Calculated properties

HSE06 hybrid DFT predicts that Mg2TeO5 (Cmcm, #63) has an absorption edge at α = 10 μm⁻¹ of 5.487 eV, an optical reflectivity at a wavelength of 589 nm of 7.219 %, an index of refraction at 589 nm of 1.735, an optical constant k at λ = 589 nm of 0.000, an index of refraction at 193 nm of 1.960 and an optical constant k at λ = 193 nm of 0.530.
PET-OMat-S (machine-learned potential) predicts that Ru3Ir2Co7 (P3m1, #156) has an arithmetic mean of the Voigt and Reuss shear moduli of 118.7 GPa, a VRH Young's modulus of 299.8 GPa, a stiffness matrix element C11 of 392.5 GPa, a stiffness matrix element C12 of 132.0 GPa, a stiffness matrix element C13 of 114.9 GPa and a stiffness matrix element C33 of 385.5 GPa.
HSE06 hybrid DFT gives Al3NAs2 (P-3m1) a volume per atom of 14.5 A^3/atom.
PET-OMat-S (machine-learned potential) gives Y3Ru2Zn4 (C2/m, #12) (remark: without LO-TO splitting) a highest-frequency Γ mode without LO–TO splitting of 203 cm-1.
BLYP predicts that V6TeSe (P3) (at 6 GPa) has a theoretical bandgap of 0.00 eV.
r2SCAN meta-GGA predicts that NbSn2S3Se3 (R3, #146) has a theoretical bandgap of 0.00 eV.
PET-MAD-S 1.6 (machine-learned potential) gives AgInZnSiTe4 (I-4, #82) (remark: without LO-TO splitting) a highest-frequency Γ mode without LO–TO splitting of 217 cm-1.
HSE06 hybrid DFT predicts that Ba5Sb2OSe (P4/mmm, #123) has a volume per atom of 37.1 A^3/atom.
r2SCAN meta-GGA predicts that La3RhAl3Sn2 (P-62m, #189) has a heat of formation of -0.79 eV atom⁻¹.
HSE06 hybrid DFT gives Fe3Pt (P4/mmm, #123) a theoretical bandgap of 0.00 eV.
As measured, unstrained FePt3 (Pm-3m) has a volume of 14.42 Å³/atom (diffraction). DFT-LDA gives FePt3 (I4/mmm, #139) (-1.5% biaxial strain in the (001) plane) a volume per atom of 13.8 A^3/atom.
SCAN0 predicts that Cs2MgIBr3 (Immm, #71) (at 1.5 GPa) has a theoretical direct band gap of 5.995 eV and a median optical transition energy of 10.51 eV.
r2SCAN meta-GGA predicts that Au7Cu (I4/mmm, #139) has a stiffness matrix element C44 of 27.38 GPa, a ν (Hill average) of 0.435, an aggregate compressional wave velocity V_P of 3.193 km/s, a polycrystalline transverse sound velocity of 1.086 km/s and a Debye temperature Θ_D from the average sound velocity of 143.4 K.
DFT (PBEsol) predicts that MgMoN2 (P63/mmc, #194) (+1.5% shear strain between [11-20] and [0001]) has a median optical transition energy of 4.669 eV, a strain energy of 1.208 meV atom⁻¹ and a σ_shear of 2.686 GPa.
HSE06 hybrid DFT predicts that Ba4Al6O12Te (I-43m) has a volume per atom of 19.2 A^3/atom.
DFT (PBEsol) gives SrNb2O5 (Cmmm) a bulk modulus K of 202 GPa.